First-principles data

DFT (r2SCAN) predicts that orthorhombic NaAl2F7 [Imma, orthorhombic] has a net magnetic moment of 0.0 μB per atom. r2SCAN+U predicts that tetragonal Rb2CoPdF6 [P4/mmm, tetragonal] has a formation energy of -2.4 eV per atom. DFT (r2SCAN) gives orthorhombic BaHg2Sb2 [Pnma, orthorhombic] a net magnetic moment of 0.0 μB per atom. DFT-PBE gives B1 CdTe a density of 6.94 g/cm³, an energy above competing phases of 180 meV/atom, a cohesive energy of 1.86 eV/atom and a states at Fermi level of 0.557 per eV per atom. In experiments on CdTe (F-43m), the density is 5.849 g/cm³ and the cohesive energy is 2.2 eV per atom. r2SCAN+U predicts that double perovskite La2FeCrO6 [R-3, rhombohedral] has a density of 6.68 g/cm³ and an energy above competing phases of 14 meV/atom. DFT (r2SCAN) predicts that HfTaSi [Pnma] has a volume of 18 Å³ per atom. r2SCAN+U gives orthorhombic ZnMnTiO4 [Imma, orthorhombic] a largest atomic moment of 4.13 μB, a magnetisation of 0.00 T and a lead of parallel spins over the best other order of -34.5 meV per magnetic atom. DFT (r2SCAN) predicts that tetragonal CsBrF2 [P4/mmm, tetragonal] has a volume of 27 Å³ per atom. DFT (r2SCAN) gives hexagonal SrNi2Ge [P63/mmc, hexagonal] a volume of 19 Å³ per atom. r2SCAN+rVV10 predicts that trigonal NiF2 [P-31m, trigonal] has a shear modulus of 48.4 GPa and a Young's modulus of 129 GPa. Experimentally, NiF2 (P42/mnm) has a shear modulus of 45.9 GPa. hybrid DFT (HSE06) predicts that (H3O)Br·H2O [P1] has a computed least direct gap of 5.27 eV. constrained RPA (on PBEsol's bands without spin) gives spinel Li2MnCl4 a repulsion U in the frontier d bands by constrained RPA of 4.7 eV, a Hund's coupling J in the frontier d bands by constrained RPA of 0.47 eV, a ratio U/W of the frontier d bands by constrained RPA of 7.97 and a ratio of the cost of moving an electron between two ions to its orbitals' spread by hopping of 17.23. DFT (r2SCAN) gives LuRhPtSi [Cmcm] a volume of 17 Å³ per atom. r2SCAN+rVV10 gives Cs3PtH [Pm-3m] a volume of 34 Å³ per atom. DFT (r2SCAN) gives Li2Fe11Pd3N4 [Pmmm] a lead of parallel spins over the best other order of 44 meV per magnetic atom. DFT (r2SCAN) gives orthorhombic Be2PN3 [C2221, orthorhombic] a formation energy of -1.2 eV per atom. DFT (r2SCAN) gives hexagonal YPtGe [P-62m, hexagonal] a density of 10.40 g/cm³, a cohesive energy of 5.69 eV/atom and a states at Fermi level of 0.411 per eV per atom. r2SCAN+rVV10, from the elastic constants gives monoclinic Rb3(OH)3·2H2O [Pm, monoclinic] a longitudinal sound speed of a polycrystal of 3.38 km/s, a shear sound speed of a polycrystal of 1.74 km/s and a Debye temperature from the elastic constants of 244 K. DFT (r2SCAN) predicts that rhombohedral Al2(BO3)F3 [R32, rhombohedral] has a density of 3.31 g/cm³, an energy above competing phases of 312 meV/atom and a cohesive energy of 5.80 eV/atom. r2SCAN+rVV10 gives orthorhombic RbLiReCl6 [Pmmm, orthorhombic] a largest atomic moment of 1.70 μB, a magnetisation of 0.00 T and a lead of parallel spins over the best other order of -67 meV per magnetic atom. DFT (r2SCAN) gives triclinic K2Pd3O6 [P-1, triclinic] a volume of 14 Å³ per atom. DFT (r2SCAN) gives hexagonal ZrNi3B2 [P6/mmm, hexagonal] a largest atomic moment of 0.33 μB, a magnetisation of 0.28 T, a size of the spin polarisation at Fermi level of 34 % and a lead of parallel spins over the best other order of 7.5 meV per magnetic atom. DFT-PBE predicts that rhombohedral Li2Mn13Ge5 [R3m, rhombohedral] has a largest atomic moment of 2.95 μB, a magnetisation of 0.24 T and a size of the spin polarisation at Fermi level of 99 %. DFT (r2SCAN) gives orthorhombic CuF2 [Pbca, orthorhombic] a largest atomic moment of 0.74 μB, a magnetisation of 0.00 T and a lead of parallel spins over the best other order of -23 meV per magnetic atom. In the lab, CuF2 (P21/c) shows an ordered moment of 0.75 μB (for Cu, at 1.9 K, by neutron diffraction, on a powder). r2SCAN+rVV10 gives orthorhombic LiCaF3 [Pnma, orthorhombic] a formation energy of -3.8 eV per atom. r2SCAN+rVV10 predicts that hexagonal Y2PdSb2 [P63mc, hexagonal] has a density of 6.95 g/cm³, an energy above competing phases of 42 meV/atom, a cohesive energy of 5.01 eV/atom and a states at Fermi level of 0.09 per eV per atom. the learned potential PET-MAD (on structures that it relaxed and DFT didn't) predicts that Tl2Lu2SnS5 [R3m] (ion: Tl, by: vacancy) has a migration barrier for Tl by vacancies, by a learned potential of 0.65 eV. DFT (r2SCAN) gives trigonal ordered Sr0.5Ca0.5MnOS [P3m1, trigonal] a largest atomic moment of 3.69 μB, a magnetisation of 0.00 T and a lead of parallel spins over the best other order of -112 meV per magnetic atom. DFT (r2SCAN) predicts that half-Heusler TiPdSb has a volume of 20 Å³ per atom. r2SCAN+rVV10 gives monoclinic La(CN2)I [P21/m, monoclinic] an energy above competing phases of 5 meV/atom. an optimally tuned hybrid predicts that Mg4H(BH4)7 [Cm] has a computed band gap of 10.1 eV. DFT (r2SCAN) predicts that Mg2UN2 [P-3m1] has a volume of 13 Å³ per atom.